Calculated properties

1. AgCl₃Co (space group #36), 2D sheet, 2 layers thick: EV93 (remark: not the ground state) maximum local spin moment 2.521 μ_B
2. CaCr₂Se₄ (space group #10): r2SCAN+rVV10 maximum local spin moment 3.082 μ_B
3. In2Ga5AlP8 (space group P3m1), neutral P vacancy (site 6 of 8), 48-atom cell: PBE0 maximum local spin moment 0.116 μ_B
4. CuMg₂O₆Te (space group #1), V_Mg[0] (6-fold site), 30 atoms/cell: PBEsol+U maximum local spin moment 0.788 μ_B
5. CoInS₃Ti (space group #11): hybrid DFT (HSE06) maximum local spin moment 2.046 μ_B
6. MoNb₂S₈Zr (space group #156), Bi_Nb (site 1 of 2), 1 out of 6: HSEsol maximum local spin moment 0.631 μ_B
7. NiAu3 (space group I4/mmm), Pd substituting for Au (site 3 of 3), 8.33% Pd: DFT-LDA maximum local spin moment 0.032 μ_B
8. Fe₃Sn (space group #221): DFT (PBEsol) maximum local spin moment 2.368 μ_B [experimental value: Fe3Sn (P63/mmc): ordered moment 2.2 μB (for Fe, saturation magnetisation)]
9. RuI3 (space group P-31m): hybrid DFT (HSE06) maximum local spin moment 0.830 μ_B
10. F₆MnNaRb₂ (space group #139), (100) surface plane, 8.8 Å thick layer: DFT (r2SCAN) maximum local spin moment 3.433 μ_B
11. S₄SnV (space group #31), 2D sheet, 2 layers thick: r2SCAN+rVV10 maximum local spin moment 1.138 μ_B
12. Ag₂AlMn₂S₆ (space group #12), (110) surface plane, 9.7 Å thick layer: HSEsol maximum local spin moment 3.647 μ_B
13. S₅SeTe₂Zn₈ (space group #156), V_Zn[0] (site 3 of 8), 48 atoms/cell: DFT-LDA maximum local spin moment 0.000 μ_B
14. Co₄IrTa (space group #216), V_Ta[0], 24 atoms/cell: hybrid DFT (HSE06) maximum local spin moment 2.166 μ_B
15. MnN₃SrZr, (110)-cut slab, about 9 Å thick, orientation given in the ordered crystal's axes, with lead in place of the outermost strontium: DFT (r2SCAN) maximum local spin moment 3.605 μ_B
16. SnTiZr (space group #139), (100) surface plane, 5.9 Å thick layer: hybrid DFT (HSE06) (remark: doubtful) maximum local spin moment 1.671 μ_B